DFT results

* ordered Hf0.5Zr0.5O2 in Pc, monoclinic, -1.5% (100) biaxial strain: PET-OMAD-S (machine-learned potential) energy relative to the unstrained structure 5.985 meV atom⁻¹, mean in-plane stress (negative in compression) -5.489 GPa
* anatase O2Ti, +3% (100) biaxial strain: PET-OMAD-S (machine-learned potential) volume 11.7 Å3/atom [observed: unstrained O2Ti (I41/amd): volume = 11.35 Å³/atom (298 K, diffraction)]
* BiCl6Li in R-3, rhombohedral: HSE06+D3(BJ) theoretical lowest direct band-gap energy E_dir 1.782 eV
* Au2Ca3HgSr3Zn in Amm2, orthorhombic, -2.4% (001) biaxial strain: PBEsol first-shell Au bond distance (max.) 3.455 Å, εzz (z normal to the (001) plane) 2.565 %
* InNPSc in P3m1, trigonal, +2.25% (0001) biaxial strain, out-of-plane dimension fixed: PET-OMAD-S (machine-learned potential) lowest optical-branch frequency at the BZ center (negative for an imaginary mode) 96.00 cm-1
* AlN5Nb4 in C2/m, monoclinic, -2% (100) biaxial strain: AM05 average DOS within approximately ±0.2 eV of the Fermi level 0.333 states/eV per atom
* CaPt2Al9 in P6/mmm: PBE volume 19.1 Å3/atom
* LaO6V2Y in Pmn21, orthorhombic, sheared by +4.5% between the [001] and [100] axes: PBE+U largest atomic spin magnetic moment 1.804 Bohr magnetons